When P4TeS4 [P21] is calculated with r²SCAN+D4, the average volume per atom is 26.9 Å^3/atom.

When Sc<sub>3</sub>VC<sub>4</sub> [Immm, orthorhombic] is calculated with DFT (r2SCAN), the average volume per atom is 11.6 Å^3/atom.

We ran DFT (r2SCAN) on NaFe<sub>2</sub>O<sub>3</sub> [P-3m1, trigonal] and found that its average volume per atom is 10.3 Å^3/atom. As measured, NaFe2O3 (P-3m1) has a volume of 10.42 Å³/atom (diffraction).

When PbNbS3 [P2] is calculated with DFT (r2SCAN), the average volume per atom is 23.9 Å^3/atom.

We ran DFT-PBE on K3CrO4 [I-42m] and found that its average volume per atom is 19.1 Å^3/atom.

When BaLaTe4 [P4/nbm] is calculated with DFT-PBE, the average volume per atom is 36.3 Å^3/atom.

When Mg<sub>4</sub>(CN<sub>2</sub>)<sub>3</sub>(N<sub>3</sub>)<sub>2</sub> [R-3m, rhombohedral] is calculated with DFT (r2SCAN), the average volume per atom is 11.8 Å^3/atom.

We ran r²SCAN+rVV10 on Ca<sub>2</sub>Cu<sub>3</sub>O<sub>2</sub>Cl<sub>4</sub> [I4/mmm, tetragonal] and found that its average volume per atom is 17.0 Å^3/atom.

We ran DFT (r2SCAN) on Cs<sub>2</sub>AgGdCl<sub>6</sub> [Fm-3m, cubic] and found that its average volume per atom is 31.3 Å^3/atom.

When Tb<sub>2</sub>Pt<sub>2</sub>Sn [P4/mbm, tetragonal] is calculated with DFT-PBE, the average volume per atom is 22.5 Å^3/atom.

When LaBiOSe<sub>2</sub> [P-3m1, trigonal] is calculated with r²SCAN+rVV10, the average volume per atom is 25.1 Å^3/atom.

When Ti<sub>2</sub>VF<sub>9</sub> [P2/m, monoclinic] is calculated with r²SCAN+U, the average volume per atom is 16.4 Å^3/atom.

When GdCo2RuB2 [Cmmm] is calculated with DFT (r2SCAN), the average volume per atom is 11.7 Å^3/atom.

We ran HSEsol on Na2BeAs2 [P-421m] and found that its average volume per atom is 18.7 Å^3/atom.

We ran DFT (r2SCAN) on O3-NaCrO<sub>2</sub> and found that its average volume per atom is 10.1 Å^3/atom.

We ran PBE+U on LaFeO<sub>3</sub> perovskite [Pnma, orthorhombic] and found that its average volume per atom is 12.5 Å^3/atom. Measurements on LaFeO3 (Pnma) find a volume of 12.10 Å³/atom (50 K, diffraction).

When Co<sub>2</sub>AsO<sub>3</sub>Cl [Ama2, orthorhombic] is calculated with r²SCAN+U, the average volume per atom is 19.4 Å^3/atom.

When ScRh2In [Fm-3m] is calculated with DFT (r2SCAN), the average volume per atom is 16.3 Å^3/atom.

When ThIr<sub>3</sub>B<sub>2</sub> [P6/mmm, hexagonal] is calculated with DFT (r2SCAN), the average volume per atom is 13.9 Å^3/atom. Experimentally, it has a volume of 13.84 Å³/atom (diffraction).

We ran r²SCAN+rVV10 on Li<sub>4</sub>BN<sub>2</sub>(N<sub>3</sub>) [Cmmm, orthorhombic] and found that its average volume per atom is 12.2 Å^3/atom.

When RbVMoCl<sub>6</sub> [P3m1, trigonal] is calculated with r²SCAN+rVV10, the average volume per atom is 27.8 Å^3/atom.

We ran DFT-PBE on OsPTe [P21/c] (no spin) and found that its average volume per atom is 19.1 Å^3/atom.

We ran PBE+U on CsNiO2 [Cmce] and found that its average volume per atom is 19.9 Å^3/atom.

We ran DFT-PBE on HfTa<sub>3</sub>O<sub>6</sub> [R-3, rhombohedral] (spin-paired calculation) and found that its average volume per atom is 14.2 Å^3/atom.